DFT results

## TaSiC2 (No. 156), P3m1 atomic arrangement with 38% mixed pairs
PBEsol results
density: 7.964 g/cm³
mean distance to the nearest neighbour: 1.959 Å
lattice constant a: 3.195 Å
lattice constant c: 21.99 Å

## CrNaO2 (No. 166), 10 GPa
PET-OMat-S (machine-learned potential) results
volume: 11.9 Å³ per atom

## cubic NiCr2O4
PBEsol results
density: 5.439 g/cm³
mean distance to the nearest neighbour: 1.949 Å
lattice constant a: 8.211 Å
mean distance from the Ni site to its 4 nearest neighbours: 1.944 Å
experiment: density 5.27 g/cm³ (spinel), a = 8.32 Å (H1_1 (spinel type), diffraction)

## Pt3CoGeSi3 (No. 6), 16 GPa
PBEsol results
volume: 13.4 Å³ per atom

## HfSiC2 (No. 156)
PBE results
formation energy: -0.12 eV per atom

## IrCo (R-3m)
PW91 results
remark: not the ground state
density of states within about 0.2 eV of the Fermi level: 1.467 states/eV per atom
mean Fermi velocity: 3.800 10⁵ m/s
spin polarisation near the Fermi level: -7.65 %
largest spin moment on one atom: 1.358 μB

## SnSiO4 (Pmmm), at 10 GPa
GLLB-SC results
computed band gap: 4.70 eV

## LaAu2 (No. 191)
AM05 results
volume: 23.1 Å³ per atom

## Sn2WSiO8 (No. 160)
WC results
computed band gap: 1.50 eV

## SiC (No. 44), -4.5% equibiaxial strain in (001)
Tersoff (force field) results
remark: doubtful: it relaxed to a cell whose proportions differ from the given one's by over 8%
volume: 10.2 Å³ per atom
experiment: unstrained SiC (R3m): volume 10.36 Å³/atom (diffraction)

## Hg2H (No. 164), with the lattice vectors of Ag2H
SevenNet-0 (machine-learned potential) results
lowest optical phonon at the zone centre (negative if imaginary): -1073 cm⁻¹

## FeCoPtNi (Pmmm)
RPBE results
magnetic moment: 1.46 μB per atom
experiment: Fe0.25Co0.25Ni0.25Pt0.25 (alloy, Fm-3m): saturation moment per atom 1.456 μB (50 K, isothermal magnetization curve)

## IrNiSi2 (No. 99)
PBEsol results
volume: 12.6 Å³ per atom

## CoNi3Si8 (No. 12), [010] axis strained uniaxially by +1%
LDA results
longest distance from Si to its first shell of neighbours: 2.666 Å
mean transverse strain: -0.285 %

## Rb (No. 229)
PBEsol results
volume: 86.5 Å³ per atom
experiment: volume 88.23 Å³/atom (77 K, diffraction)

## GaAlP2 (P-4m2)
LDA results
remark: doubtful
electron effective mass: 0.47 electron masses

## Ba2HfO4 (No. 139), 4 GPa
PET-OMAD-S (machine-learned potential) results
bulk modulus: 135 GPa

## ZrNCl, nanosheet, uniaxial strain of +0.75% in the sheet plane, transverse to the shortest primitive vector
PBE0@PBE results
computed smallest direct gap: 4.075 eV

## ordered PbS0.5Se0.5, nanosheet, biaxially strained in plane by -1.5%
PBE0@PBE results
remark: doubtful
electron affinity: 2.48 eV

## ordered ZrS0.5Se1.5, nanosheet
WC results
computed smallest direct gap: 0.901 eV

## ordered GaAs0.2Sb0.8 (No. 123)
LDA results
density of states within about 0.2 eV of the Fermi level: 0.494 states/eV per atom

## zinc-blende AlP (F-43m)
PET-OMAD-S (machine-learned potential) results
bulk modulus: 83 GPa
experiment: bulk modulus 95 GPa

## NaSi (No. 15), +0.8% equibiaxial strain in (001)
HSE06@PBE results
computed band gap: 1.70 eV

## Cu3FeSi4 (No. 146), 5 GPa
PBE results
lattice constant a: 6.673 Å
lattice constant c: 7.515 Å
density: 6.169 g/cm³
mean distance to the nearest neighbour: 2.398 Å
shortest distance from Fe to its first shell of neighbours: 2.362 Å
longest distance from Fe to its first shell of neighbours: 2.821 Å

## alpha-WSi2, [001] axis strained uniaxially by -2%
PET-OMat-S (machine-learned potential) results
remark: without LO-TO splitting
highest zone-center phonon: 459 cm⁻¹
experiment: WSi2 (I4/mmm): highest zone-centre phonon 450 cm⁻¹ (film, Raman scattering)

## InGaAlAs3 (No. 44), +1.5% equibiaxial strain in (100)
PBE results
longest distance from In to its first shell of neighbours: 2.667 Å
strain normal to the (100) plane: -0.844 %

## Zn8S5Se3 (P3m1), +2% biaxial strain in the (0001) plane
Stillinger-Weber (force field) results
volume: 21.4 Å³ per atom

## ZnTe (No. 186)
PBE+D3(BJ) results
hole mass (harmonic mean over directions): 0.218 m_e
experiment: ZnTe (zinc blende, F-43m): hole mass 0.6 m_e (single value)

## cassiterite (SnO2), +2% [001] uniaxial strain, lateral dimensions fixed
rigid-ion Morse (force field) results
lowest optical phonon at the zone centre (negative if imaginary): 168.8 cm⁻¹

## ordered Hf0.5Ti0.5N (No. 59)
PET-MAD-S 1.6 (machine-learned potential) results
lowest optical phonon at the zone centre (negative if imaginary): 111.3 cm⁻¹

## LuTaO4 (No. 115)
HSE06@PBE results
computed band gap: 4.52 eV

## ordered Sn0.25Ge0.25Si0.5O2 (No. 47), +1.5% [010] uniaxial strain, lateral dimensions fixed
PBEsol results
mean distance to the nearest neighbour: 1.844 Å
shortest distance from Ge to its first shell of neighbours: 1.916 Å
longest distance from Ge to its first shell of neighbours: 1.978 Å